Relaxed structures from a DFT study of interstitial Ta in Si (Fd-3m)

They can include metastable forms and reference structures, such as a clean host or a free molecule. Learned potentials proposed many of the starting structures, and made any amorphous part.

A periodic cell (Si128Ta, charge +2, net moment 3 μB), relaxed in r2SCAN:
129
Lattice="10.8887 -10.8887 0 10.8887 0 10.8887 0 -10.8887 10.8887" pbc="T T T"
Si 4.756 -3.404 2.045
Si 2.041 -0.688 2.045
Si 10.207 -8.848 2.057
Si 7.486 -6.127 2.057
Si 11.566 -12.929 3.409
Si 8.845 -10.206 3.413
Si 6.127 -7.488 3.413
Si 3.404 -4.767 3.409
Si 4.702 -0.742 4.704
Si 10.208 -11.569 4.767
Si 7.485 -8.847 4.772
Si 12.917 -8.847 4.768
Si 4.764 -6.125 4.768
Si 10.206 -6.127 4.768
Si 2.042 -3.403 4.762
Si 7.486 -3.415 4.768
Si 11.583 -15.638 6.149
Si 8.845 -12.924 6.13
Si 6.124 -10.209 6.127
Si 11.562 -10.206 6.13
Si 3.409 -7.488 6.13
Si 8.847 -7.486 6.128
Si 6.126 -4.771 6.13
Si 14.277 -12.944 6.15
Si 10.208 -14.279 7.489
Si 7.487 -11.564 7.489
Si 12.917 -11.569 7.489
Si 4.77 -8.847 7.489
Si 10.202 -8.848 7.489
Si 15.586 -8.848 7.49
Si 2.054 -6.126 7.489
Si 7.485 -6.131 7.489
Si 12.917 -6.126 7.489
Si 4.764 -3.416 7.489
Si 10.207 -3.415 7.49
Si 7.485 -0.745 7.49
Si 6.128 -12.924 8.848
Si 3.41 -10.205 8.848
Si 11.562 -7.489 8.848
Si 8.843 -4.77 8.848
Si 11.582 -18.357 8.867
Si 14.29 -15.652 8.858
Si 8.865 -15.638 8.868
Si 11.57 -12.931 8.858
Si 16.995 -12.944 8.868
Si 8.848 -10.21 8.852
Si 14.277 -10.227 8.868
Si 6.123 -7.484 8.852
Si 10.213 -17.008 10.218
Si 7.485 -14.28 10.211
Si 12.93 -14.292 10.215
Si 4.765 -11.569 10.21
Si 10.208 -11.57 10.211
Si 15.646 -11.575 10.218
Si 2.053 -8.848 10.211
Si 7.486 -8.847 10.205
Si 12.918 -8.848 10.21
Si 4.763 -6.125 10.211
Si 10.207 -6.126 10.21
Si 7.485 -3.415 10.21
Si 12.93 -3.404 10.219
Si 18.374 -8.848 10.275
Si 15.589 -6.063 10.272
Si 10.271 -0.744 10.273
Si 11.584 -21.076 11.588
Si 8.864 -18.358 11.585
Si 14.29 -18.367 11.572
Si 17.004 -15.651 11.572
Si 6.145 -15.638 11.588
Si 11.572 -15.65 11.575
Si 3.406 -12.928 11.569
Si 8.855 -12.932 11.573
Si 14.287 -12.934 11.576
Si 19.713 -12.945 11.587
Si 6.127 -10.206 11.564
Si 11.57 -10.217 11.572
Si 16.996 -10.226 11.585
Si 8.845 -7.488 11.565
Si 14.277 -7.508 11.587
Si 11.565 -4.768 11.569
Si 12.929 -17.012 12.934
Si 10.21 -14.293 12.934
Si 15.649 -14.291 12.934
Si 7.485 -11.569 12.92
Si 12.931 -11.572 12.934
Si 18.374 -11.568 12.946
Si 4.764 -8.848 12.92
Si 10.208 -8.847 12.92
Si 15.654 -8.848 12.946
Si 7.486 -6.125 12.92
Si 12.931 -6.12 12.933
Si 10.214 -3.403 12.933
Si 14.275 -21.075 14.278
Si 11.568 -18.367 14.294
Si 16.995 -18.357 14.28
Si 8.854 -15.653 14.294
Si 14.287 -15.649 14.29
Si 19.713 -15.637 14.278
Si 6.146 -12.946 14.279
Si 11.572 -12.934 14.29
Si 17.006 -12.93 14.294
Si 8.865 -10.226 14.28
Si 14.291 -10.216 14.294
Si 11.584 -7.508 14.279
Si 15.645 -17.007 15.649
Si 10.214 -11.576 15.649
Si 7.485 -8.848 15.59
Si 10.268 -6.064 15.593
Si 12.93 -14.292 15.654
Si 18.374 -14.279 15.656
Si 15.653 -11.568 15.657
Si 12.943 -8.848 15.657
Si 16.937 -21.172 16.941
Si 19.81 -18.3 16.941
Si 14.278 -18.357 16.999
Si 11.568 -15.653 17.008
Si 16.996 -15.64 16.999
Si 8.864 -12.943 17
Si 14.291 -12.93 17.009
Si 11.582 -10.225 17
Ta 18.374 -19.737 18.379
Si 18.375 -16.948 18.379
Si 15.653 -14.279 18.378
Si 12.943 -11.568 18.378
Si 10.272 -8.847 18.379
Si 14.275 -15.636 19.716
Si 11.585 -12.947 19.717
Si 19.812 -21.174 19.816
Si 16.937 -18.299 19.815

A periodic cell (Si54Ta, charge +2, net moment 3 μB), relaxed in HSE06:
55
Lattice="8.1665 -8.1665 0 8.1665 0 8.1665 0 -8.1665 8.1665" pbc="T T T"
Si 1.98 -0.743 1.976
Si 7.477 -6.122 2.051
Si 4.767 -3.412 2.051
Si 8.847 -10.209 3.449
Si 6.119 -7.482 3.409
Si 3.407 -4.77 3.409
Si 7.474 -8.836 4.764
Si 4.764 -6.125 4.759
Si 10.15 -6.123 4.756
Si 2.054 -3.414 4.765
Si 7.473 -3.414 4.755
Si 4.765 -0.736 4.756
Si 8.849 -12.915 6.145
Si 6.141 -10.208 6.144
Si 11.551 -10.208 6.145
Si 3.409 -7.481 6.121
Si 8.845 -7.504 6.145
Si 6.119 -4.77 6.122
Si 7.493 -11.563 7.491
Si 10.199 -8.855 7.494
Si 4.769 -8.836 7.467
Si 2.054 -6.121 7.468
Si 7.474 -6.131 7.469
Si 4.758 -3.414 7.467
Si 10.144 -3.339 7.545
Si 7.55 -0.746 7.545
Si 12.932 -6.124 7.553
Si 8.849 -15.609 8.847
Si 11.555 -12.917 8.844
Si 3.448 -10.207 8.846
Si 14.245 -10.21 8.846
Si 6.138 -7.501 8.844
Si 8.845 -4.809 8.847
Si 6.144 -12.912 8.859
Si 8.845 -10.211 8.861
Si 11.55 -7.506 8.857
Si 4.763 -6.125 10.148
Si 7.547 -3.341 10.141
Si 10.207 -11.569 10.201
Si 7.488 -8.848 10.2
Si 12.926 -8.839 10.217
Si 10.217 -6.13 10.217
Si 11.492 -15.728 11.48
Si 14.369 -12.855 11.481
Si 8.842 -12.912 11.557
Si 6.142 -10.211 11.556
Si 11.552 -10.207 11.558
Si 8.85 -7.504 11.558
Ta 12.93 -14.292 12.93
Si 12.93 -11.516 12.924
Si 10.221 -8.835 12.921
Si 7.541 -6.127 12.924
Si 8.847 -10.209 14.243
Si 14.371 -15.733 14.373
Si 11.49 -12.85 14.372

A periodic cell (Si54Ta, charge +1), relaxed in HSE06:
55
Lattice="8.1665 -8.1665 0 8.1665 0 8.1665 0 -8.1665 8.1665" pbc="T T T"
Si 7.463 -6.103 2.042
Si 4.782 -3.422 2.044
Si 2.01 -0.7 2.05
Si 6.12 -7.482 3.403
Si 3.407 -4.77 3.404
Si 8.841 -10.212 3.451
Si 7.472 -8.836 4.77
Si 4.764 -6.126 4.758
Si 10.147 -6.054 4.777
Si 2.053 -3.415 4.769
Si 7.496 -3.398 4.764
Si 4.822 -0.759 4.766
Si 8.847 -12.933 6.128
Si 6.119 -10.209 6.131
Si 11.571 -10.214 6.131
Si 3.402 -7.486 6.12
Si 8.85 -7.485 6.125
Si 6.126 -4.764 6.117
Si 12.92 -6.116 7.407
Si 7.481 -11.574 7.463
Si 4.766 -8.837 7.473
Si 10.214 -8.844 7.462
Si 2.051 -6.119 7.471
Si 7.478 -6.131 7.468
Si 4.762 -3.414 7.473
Si 10.146 -3.335 7.632
Si 7.537 -0.734 7.625
Si 6.111 -12.936 8.807
Si 11.553 -12.914 8.839
Si 8.848 -10.21 8.818
Si 6.145 -7.505 8.836
Si 11.58 -7.48 8.808
Si 8.871 -15.6 8.887
Si 3.45 -10.175 8.896
Si 14.241 -10.237 8.891
Si 8.819 -4.816 8.886
Si 4.766 -6.128 10.105
Si 10.2 -11.557 10.18
Si 7.499 -8.861 10.178
Si 12.911 -8.828 10.212
Si 10.23 -6.145 10.208
Si 7.507 -3.386 10.21
Si 11.57 -15.681 11.508
Si 8.843 -12.897 11.548
Si 14.302 -12.923 11.516
Si 6.161 -10.221 11.547
Si 8.856 -7.522 11.546
Si 11.536 -10.203 11.553
Si 12.874 -11.505 12.941
Si 10.202 -8.853 12.932
Si 7.558 -6.187 12.937
Ta 12.927 -14.293 12.975
Si 14.461 -15.828 14.28
Si 11.392 -12.748 14.296
Si 8.844 -10.204 14.306

A periodic cell (Si54Ta, net moment 1 μB), relaxed in HSE06:
55
Lattice="8.1665 -8.1665 0 8.1665 0 8.1665 0 -8.1665 8.1665" pbc="T T T"
Si 7.477 -6.104 2.048
Si 4.783 -3.412 2.046
Si 2.01 -0.705 2.032
Si 8.844 -10.213 3.446
Si 6.12 -7.482 3.405
Si 3.405 -4.769 3.403
Si 7.474 -8.839 4.774
Si 4.763 -6.124 4.764
Si 10.17 -6.074 4.76
Si 2.052 -3.414 4.775
Si 7.489 -3.401 4.753
Si 4.807 -0.73 4.753
Si 8.835 -12.937 6.126
Si 6.117 -10.22 6.128
Si 11.575 -10.198 6.125
Si 3.4 -7.488 6.125
Si 8.86 -7.482 6.121
Si 6.129 -4.763 6.125
Si 7.481 -11.574 7.473
Si 4.772 -8.843 7.474
Si 10.215 -8.841 7.472
Si 2.046 -6.114 7.473
Si 7.483 -6.138 7.471
Si 12.928 -6.116 7.468
Si 4.753 -3.408 7.472
Si 10.155 -3.349 7.575
Si 7.529 -0.727 7.574
Si 6.12 -12.933 8.83
Si 11.558 -12.92 8.843
Si 8.849 -10.208 8.828
Si 6.136 -7.499 8.843
Si 11.577 -7.483 8.83
Si 8.86 -15.612 8.872
Si 3.439 -10.191 8.876
Si 14.25 -10.226 8.873
Si 8.83 -4.805 8.871
Si 4.763 -6.127 10.123
Si 10.203 -11.56 10.184
Si 7.495 -8.856 10.182
Si 12.911 -8.84 10.216
Si 10.217 -6.146 10.212
Si 7.508 -3.383 10.196
Si 11.545 -15.691 11.501
Si 14.318 -12.905 11.508
Si 8.853 -12.904 11.562
Si 6.152 -10.207 11.558
Si 11.545 -10.215 11.566
Si 8.843 -7.514 11.56
Ta 12.931 -14.293 12.926
Si 12.891 -11.528 12.928
Si 10.206 -8.849 12.921
Si 7.533 -6.169 12.926
Si 14.399 -15.766 14.336
Si 11.459 -12.815 14.347
Si 8.842 -10.205 14.285

A periodic cell (Si54Ta, charge +3), relaxed in HSE06:
55
Lattice="8.1665 -8.1665 0 8.1665 0 8.1665 0 -8.1665 8.1665" pbc="T T T"
Si 7.467 -6.128 2.047
Si 4.757 -3.419 2.046
Si 1.964 -0.752 2.003
Si 6.12 -7.481 3.409
Si 3.407 -4.769 3.409
Si 8.84 -10.216 3.47
Si 7.473 -8.827 4.767
Si 4.763 -6.126 4.75
Si 10.16 -6.12 4.788
Si 2.061 -3.416 4.767
Si 7.47 -3.418 4.758
Si 4.768 -0.734 4.788
Si 3.41 -7.479 6.112
Si 6.115 -4.774 6.112
Si 8.855 -12.907 6.155
Si 6.15 -10.197 6.157
Si 11.55 -10.21 6.159
Si 8.848 -7.505 6.158
Si 7.489 -11.566 7.496
Si 10.197 -8.86 7.503
Si 4.761 -8.833 7.463
Si 2.057 -6.126 7.462
Si 7.471 -6.123 7.462
Si 12.921 -6.137 7.492
Si 4.768 -3.417 7.462
Si 10.113 -3.329 7.589
Si 7.565 -0.775 7.591
Si 6.126 -12.925 8.841
Si 11.542 -12.904 8.824
Si 6.151 -7.517 8.824
Si 11.557 -7.502 8.844
Si 8.86 -15.6 8.856
Si 3.45 -10.193 8.857
Si 8.842 -10.216 8.865
Si 14.24 -10.234 8.869
Si 8.823 -4.819 8.868
Si 4.763 -6.128 10.074
Si 10.205 -11.568 10.204
Si 7.487 -8.854 10.203
Si 12.936 -8.829 10.212
Si 10.228 -6.123 10.213
Si 7.539 -3.356 10.184
Si 11.553 -15.681 11.421
Si 14.3 -12.908 11.482
Si 11.549 -10.193 11.541
Si 8.857 -7.505 11.542
Si 8.844 -12.921 11.555
Si 6.133 -10.214 11.553
Si 12.914 -11.47 12.944
Si 10.22 -8.832 12.922
Si 7.575 -6.144 12.947
Ta 12.922 -14.298 12.962
Si 8.846 -10.21 14.236
Si 14.443 -15.755 14.327
Si 11.479 -12.768 14.326

A periodic cell (Si54Ta, charge +3, net moment 2 μB), relaxed in HSE06:
55
Lattice="8.1665 -8.1665 0 8.1665 0 8.1665 0 -8.1665 8.1665" pbc="T T T"
Si 7.47 -6.123 2.048
Si 4.766 -3.419 2.047
Si 1.99 -0.729 2
Si 8.847 -10.208 3.449
Si 6.118 -7.479 3.406
Si 3.41 -4.77 3.406
Si 7.47 -8.837 4.755
Si 4.764 -6.125 4.754
Si 10.128 -6.109 4.777
Si 2.053 -3.418 4.755
Si 7.476 -3.413 4.761
Si 4.777 -0.762 4.773
Si 3.41 -7.479 6.117
Si 8.828 -7.512 6.149
Si 6.117 -4.771 6.114
Si 8.859 -12.908 6.15
Si 6.146 -10.198 6.151
Si 11.544 -10.227 6.15
Si 7.494 -11.561 7.489
Si 10.203 -8.853 7.484
Si 4.762 -8.833 7.467
Si 2.057 -6.127 7.467
Si 7.467 -6.123 7.468
Si 12.926 -6.128 7.511
Si 4.767 -3.421 7.469
Si 10.138 -3.33 7.592
Si 7.557 -0.748 7.591
Si 6.137 -12.918 8.837
Si 11.543 -12.906 8.838
Si 8.85 -10.206 8.849
Si 6.148 -7.513 8.839
Si 11.553 -7.504 8.847
Si 8.862 -15.599 8.861
Si 3.455 -10.192 8.863
Si 14.24 -10.224 8.858
Si 8.832 -4.816 8.857
Si 4.764 -6.124 10.118
Si 10.199 -11.562 10.198
Si 7.493 -8.857 10.198
Si 12.932 -8.835 10.216
Si 10.221 -6.124 10.216
Si 7.542 -3.349 10.159
Si 11.525 -15.703 11.482
Si 14.343 -12.878 11.481
Si 6.148 -10.22 11.549
Si 11.541 -10.198 11.55
Si 8.858 -7.515 11.549
Si 8.837 -12.908 11.55
Si 12.919 -11.494 12.935
Si 10.219 -8.837 12.932
Si 7.563 -6.139 12.936
Ta 12.928 -14.293 12.971
Si 14.42 -15.78 14.313
Si 11.444 -12.798 14.316
Si 8.845 -10.209 14.255

A periodic cell (Si54Ta, charge +1, net moment 2 μB), relaxed in HSE06:
55
Lattice="8.1665 -8.1665 0 8.1665 0 8.1665 0 -8.1665 8.1665" pbc="T T T"
Si 7.479 -6.117 2.048
Si 4.771 -3.408 2.049
Si 1.984 -0.736 2
Si 6.12 -7.481 3.408
Si 3.407 -4.769 3.407
Si 8.84 -10.216 3.453
Si 7.477 -3.41 4.749
Si 7.476 -8.833 4.771
Si 4.762 -6.126 4.763
Si 10.184 -6.116 4.762
Si 2.057 -3.412 4.772
Si 4.773 -0.702 4.765
Si 8.844 -12.921 6.139
Si 6.135 -10.21 6.141
Si 11.565 -10.196 6.137
Si 3.402 -7.486 6.123
Si 8.858 -7.491 6.136
Si 6.123 -4.767 6.122
Si 7.486 -11.569 7.488
Si 4.77 -8.841 7.47
Si 10.207 -8.848 7.49
Si 2.048 -6.117 7.47
Si 7.479 -6.135 7.468
Si 12.932 -6.129 7.508
Si 4.755 -3.41 7.467
Si 10.141 -3.357 7.554
Si 7.538 -0.753 7.555
Si 6.128 -12.925 8.848
Si 11.554 -12.918 8.838
Si 8.846 -10.21 8.85
Si 6.137 -7.504 8.838
Si 11.565 -7.493 8.847
Si 8.851 -15.617 8.852
Si 3.437 -10.205 8.853
Si 14.25 -10.228 8.865
Si 8.829 -4.807 8.865
Si 4.756 -6.135 10.117
Si 10.206 -11.566 10.195
Si 7.489 -8.851 10.196
Si 12.924 -8.839 10.213
Si 10.218 -6.134 10.214
Si 7.519 -3.373 10.187
Si 11.522 -15.702 11.451
Si 14.318 -12.894 11.504
Si 8.854 -12.918 11.563
Si 6.135 -10.2 11.564
Si 11.551 -10.205 11.555
Si 8.847 -7.505 11.556
Ta 12.932 -14.289 12.925
Si 12.907 -11.497 12.932
Si 10.213 -8.842 12.918
Si 7.55 -6.153 12.936
Si 8.847 -10.213 14.257
Si 14.404 -15.726 14.363
Si 11.503 -12.814 14.357

A periodic cell (Si54Ta, charge -1, net moment 2 μB), relaxed in HSE06:
55
Lattice="8.1665 -8.1665 0 8.1665 0 8.1665 0 -8.1665 8.1665" pbc="T T T"
Si 7.474 -6.111 2.029
Si 4.775 -3.414 2.03
Si 2.017 -0.699 2.019
Si 8.844 -10.211 3.426
Si 6.125 -7.486 3.4
Si 3.402 -4.765 3.4
Si 7.488 -3.403 4.745
Si 7.478 -8.842 4.769
Si 4.763 -6.126 4.755
Si 10.174 -6.085 4.77
Si 2.047 -3.41 4.77
Si 4.798 -0.723 4.767
Si 8.836 -12.933 6.129
Si 6.12 -10.217 6.131
Si 11.572 -10.202 6.128
Si 3.399 -7.489 6.124
Si 8.858 -7.486 6.125
Si 6.127 -4.763 6.122
Si 12.932 -6.119 7.434
Si 7.479 -11.575 7.479
Si 4.77 -8.841 7.478
Si 10.217 -8.841 7.478
Si 2.049 -6.115 7.477
Si 7.478 -6.138 7.476
Si 4.755 -3.411 7.478
Si 10.152 -3.348 7.545
Si 7.538 -0.733 7.543
Si 6.106 -12.945 8.82
Si 8.848 -10.208 8.839
Si 11.589 -7.469 8.819
Si 8.853 -15.621 8.862
Si 11.567 -12.929 8.857
Si 3.429 -10.2 8.866
Si 14.264 -10.219 8.863
Si 6.126 -7.492 8.856
Si 8.837 -4.795 8.861
Si 10.206 -11.564 10.194
Si 7.49 -8.853 10.194
Si 12.919 -8.837 10.197
Si 4.766 -6.125 10.158
Si 10.219 -6.138 10.197
Si 7.506 -3.387 10.183
Si 11.53 -15.704 11.526
Si 14.332 -12.887 11.533
Si 8.851 -12.921 11.562
Si 6.133 -10.208 11.563
Si 11.561 -10.212 11.565
Si 8.842 -7.498 11.564
Ta 12.931 -14.291 12.939
Si 12.899 -11.53 12.94
Si 10.206 -8.849 12.914
Si 7.525 -6.159 12.939
Si 8.844 -10.209 14.279
Si 14.395 -15.762 14.376
Si 11.464 -12.817 14.379

A periodic cell (Si54Ta, charge -1), relaxed in HSE06:
55
Lattice="8.1665 -8.1665 0 8.1665 0 8.1665 0 -8.1665 8.1665" pbc="T T T"
Si 7.485 -6.105 2.048
Si 4.784 -3.403 2.049
Si 2.017 -0.705 2.026
Si 8.843 -10.212 3.436
Si 6.125 -7.486 3.406
Si 3.402 -4.764 3.406
Si 10.18 -6.088 4.739
Si 7.486 -3.402 4.741
Si 4.796 -0.703 4.737
Si 7.481 -8.843 4.781
Si 4.764 -6.125 4.765
Si 2.045 -3.408 4.781
Si 8.831 -12.945 6.13
Si 6.11 -10.225 6.128
Si 11.585 -10.192 6.123
Si 3.398 -7.491 6.124
Si 8.863 -7.471 6.125
Si 6.13 -4.759 6.125
Si 7.482 -11.574 7.478
Si 4.772 -8.846 7.479
Si 10.22 -8.837 7.474
Si 2.043 -6.119 7.479
Si 7.482 -6.136 7.478
Si 12.938 -6.116 7.53
Si 4.752 -3.407 7.478
Si 10.17 -3.369 7.529
Si 7.518 -0.722 7.528
Si 6.128 -12.926 8.848
Si 11.561 -12.927 8.85
Si 8.85 -10.205 8.827
Si 6.129 -7.495 8.85
Si 11.572 -7.484 8.846
Si 8.848 -15.629 8.861
Si 3.429 -10.206 8.862
Si 14.261 -10.217 8.863
Si 8.84 -4.793 8.863
Si 4.763 -6.127 10.147
Si 10.201 -11.56 10.185
Si 7.495 -8.855 10.186
Si 12.911 -8.847 10.216
Si 10.208 -6.144 10.216
Si 7.502 -3.387 10.194
Si 11.525 -15.69 11.498
Si 14.327 -12.903 11.505
Si 8.857 -12.911 11.564
Si 6.141 -10.196 11.566
Si 11.553 -10.222 11.57
Si 8.836 -7.505 11.569
Ta 12.931 -14.291 12.91
Si 12.905 -11.544 12.912
Si 10.207 -8.85 12.911
Si 7.516 -6.155 12.915
Si 8.845 -10.211 14.266
Si 14.354 -15.714 14.373
Si 11.507 -12.867 14.372

A periodic cell (Si54Ta, charge +2, net moment 3 μB), relaxed in DD-RSH-CAM with forces of up to 0.11 eV/Å left:
55
Lattice="8.1665 -8.1665 0 8.1665 0 8.1665 0 -8.1665 8.1665" pbc="T T T"
Si 1.978 -0.745 1.974
Si 7.476 -6.122 2.051
Si 4.767 -3.413 2.051
Si 6.119 -7.482 3.41
Si 3.406 -4.77 3.409
Si 8.847 -10.209 3.451
Si 7.473 -8.836 4.765
Si 4.764 -6.125 4.758
Si 10.152 -6.123 4.756
Si 2.054 -3.415 4.765
Si 7.472 -3.415 4.754
Si 4.765 -0.735 4.755
Si 8.848 -12.915 6.145
Si 6.141 -10.209 6.144
Si 11.551 -10.208 6.145
Si 3.409 -7.48 6.12
Si 8.845 -7.504 6.145
Si 6.118 -4.771 6.122
Si 7.493 -11.563 7.492
Si 10.199 -8.855 7.495
Si 4.77 -8.835 7.466
Si 2.054 -6.12 7.467
Si 7.474 -6.131 7.468
Si 4.757 -3.414 7.466
Si 10.142 -3.337 7.547
Si 7.552 -0.748 7.547
Si 12.932 -6.124 7.552
Si 8.849 -15.606 8.847
Si 11.555 -12.917 8.844
Si 3.45 -10.206 8.847
Si 14.243 -10.211 8.846
Si 6.138 -7.501 8.845
Si 8.845 -4.812 8.847
Si 6.144 -12.912 8.858
Si 8.845 -10.211 8.862
Si 11.55 -7.506 8.857
Si 4.763 -6.125 10.148
Si 7.549 -3.339 10.139
Si 10.207 -11.569 10.201
Si 7.487 -8.848 10.2
Si 12.926 -8.838 10.217
Si 10.218 -6.13 10.217
Si 11.49 -15.73 11.477
Si 14.37 -12.854 11.478
Si 8.843 -12.913 11.557
Si 6.142 -10.211 11.556
Si 11.552 -10.208 11.558
Si 8.849 -7.504 11.558
Ta 12.93 -14.292 12.931
Si 12.93 -11.517 12.923
Si 10.222 -8.834 12.92
Si 7.54 -6.127 12.924
Si 8.847 -10.209 14.24
Si 14.373 -15.735 14.375
Si 11.488 -12.847 14.374

A periodic cell (Si54Ta, charge +1), relaxed in DD-RSH-CAM with forces of up to 0.10 eV/Å left:
55
Lattice="8.1665 -8.1665 0 8.1665 0 8.1665 0 -8.1665 8.1665" pbc="T T T"
Si 7.463 -6.103 2.043
Si 4.782 -3.422 2.045
Si 2.007 -0.702 2.047
Si 6.12 -7.482 3.403
Si 3.407 -4.769 3.404
Si 8.841 -10.212 3.452
Si 7.472 -8.836 4.771
Si 4.764 -6.126 4.757
Si 10.149 -6.057 4.776
Si 2.053 -3.415 4.77
Si 7.496 -3.399 4.763
Si 4.819 -0.756 4.765
Si 8.846 -12.933 6.129
Si 6.119 -10.21 6.132
Si 11.57 -10.212 6.132
Si 3.402 -7.485 6.119
Si 8.851 -7.486 6.125
Si 6.126 -4.765 6.117
Si 12.92 -6.116 7.411
Si 7.481 -11.573 7.464
Si 4.767 -8.836 7.472
Si 10.213 -8.845 7.464
Si 2.052 -6.118 7.47
Si 7.477 -6.132 7.467
Si 4.761 -3.415 7.472
Si 10.146 -3.334 7.635
Si 7.538 -0.735 7.629
Si 6.111 -12.936 8.808
Si 11.554 -12.914 8.839
Si 8.848 -10.21 8.82
Si 6.144 -7.505 8.837
Si 11.58 -7.48 8.809
Si 8.872 -15.597 8.887
Si 3.453 -10.174 8.896
Si 14.238 -10.237 8.891
Si 8.819 -4.819 8.886
Si 4.765 -6.128 10.105
Si 10.2 -11.557 10.18
Si 7.498 -8.861 10.178
Si 12.91 -8.828 10.213
Si 10.23 -6.145 10.209
Si 7.51 -3.384 10.206
Si 11.567 -15.683 11.503
Si 8.844 -12.898 11.548
Si 14.305 -12.921 11.511
Si 6.161 -10.219 11.548
Si 8.854 -7.522 11.547
Si 11.537 -10.205 11.554
Si 12.877 -11.507 12.939
Si 10.203 -8.852 12.931
Si 7.556 -6.184 12.936
Ta 12.927 -14.293 12.972
Si 14.461 -15.828 14.283
Si 11.393 -12.748 14.298
Si 8.844 -10.204 14.304

A periodic cell (Si54Ta, net moment 1 μB), relaxed in DD-RSH-CAM:
55
Lattice="8.1665 -8.1665 0 8.1665 0 8.1665 0 -8.1665 8.1665" pbc="T T T"
Si 7.476 -6.103 2.049
Si 4.783 -3.413 2.047
Si 2.008 -0.707 2.029
Si 8.843 -10.213 3.446
Si 6.121 -7.482 3.406
Si 3.405 -4.768 3.404
Si 7.474 -8.839 4.775
Si 4.763 -6.124 4.764
Si 10.171 -6.076 4.759
Si 2.051 -3.414 4.776
Si 7.489 -3.402 4.752
Si 4.806 -0.728 4.752
Si 8.834 -12.936 6.127
Si 6.117 -10.221 6.129
Si 11.574 -10.197 6.126
Si 3.4 -7.488 6.125
Si 8.861 -7.482 6.122
Si 6.128 -4.763 6.125
Si 7.482 -11.573 7.474
Si 4.772 -8.843 7.473
Si 10.215 -8.841 7.473
Si 2.047 -6.113 7.472
Si 7.482 -6.139 7.47
Si 12.928 -6.116 7.47
Si 4.753 -3.409 7.471
Si 10.153 -3.347 7.577
Si 7.531 -0.73 7.577
Si 6.12 -12.933 8.831
Si 11.558 -12.92 8.844
Si 8.849 -10.208 8.829
Si 6.136 -7.499 8.843
Si 11.577 -7.483 8.83
Si 8.86 -15.609 8.872
Si 3.442 -10.191 8.876
Si 14.247 -10.226 8.874
Si 8.83 -4.808 8.871
Si 4.764 -6.127 10.123
Si 10.203 -11.56 10.184
Si 7.495 -8.856 10.181
Si 12.911 -8.839 10.217
Si 10.218 -6.146 10.212
Si 7.51 -3.381 10.192
Si 11.542 -15.694 11.496
Si 14.32 -12.903 11.503
Si 8.854 -12.904 11.561
Si 6.151 -10.206 11.559
Si 11.545 -10.216 11.566
Si 8.842 -7.514 11.56
Ta 12.931 -14.292 12.926
Si 12.893 -11.53 12.927
Si 10.206 -8.849 12.92
Si 7.531 -6.168 12.926
Si 14.4 -15.767 14.34
Si 8.842 -10.205 14.283
Si 11.458 -12.814 14.35

A periodic cell (Si54Ta, charge +3), relaxed in DD-RSH-CAM with forces of up to 0.11 eV/Å left:
55
Lattice="8.1665 -8.1665 0 8.1665 0 8.1665 0 -8.1665 8.1665" pbc="T T T"
Si 7.467 -6.127 2.047
Si 4.758 -3.419 2.046
Si 1.962 -0.754 2.002
Si 6.121 -7.482 3.409
Si 3.407 -4.768 3.409
Si 8.84 -10.216 3.473
Si 4.762 -6.126 4.749
Si 7.472 -8.826 4.769
Si 10.16 -6.121 4.787
Si 2.062 -3.417 4.769
Si 7.469 -3.419 4.757
Si 4.767 -0.734 4.787
Si 3.411 -7.478 6.111
Si 6.114 -4.775 6.111
Si 8.853 -12.907 6.156
Si 6.149 -10.199 6.157
Si 11.55 -10.209 6.159
Si 8.849 -7.505 6.159
Si 7.489 -11.566 7.497
Si 10.196 -8.86 7.504
Si 4.762 -8.832 7.462
Si 2.058 -6.125 7.46
Si 7.469 -6.124 7.461
Si 12.921 -6.137 7.492
Si 4.767 -3.418 7.461
Si 10.111 -3.328 7.592
Si 7.566 -0.776 7.593
Si 6.125 -12.926 8.84
Si 11.543 -12.905 8.825
Si 6.151 -7.517 8.825
Si 11.557 -7.502 8.844
Si 8.861 -15.597 8.856
Si 3.453 -10.192 8.857
Si 8.842 -10.217 8.866
Si 14.238 -10.235 8.869
Si 8.823 -4.822 8.868
Si 4.763 -6.128 10.075
Si 10.205 -11.568 10.204
Si 7.487 -8.854 10.203
Si 12.935 -8.829 10.212
Si 10.229 -6.124 10.213
Si 7.541 -3.354 10.184
Si 11.552 -15.682 11.419
Si 14.302 -12.906 11.48
Si 11.55 -10.193 11.542
Si 8.855 -7.504 11.543
Si 8.846 -12.922 11.555
Si 6.132 -10.212 11.554
Si 12.915 -11.471 12.942
Si 10.221 -8.831 12.921
Si 7.574 -6.143 12.945
Ta 12.923 -14.298 12.961
Si 8.846 -10.21 14.233
Si 14.444 -15.756 14.328
Si 11.478 -12.767 14.326
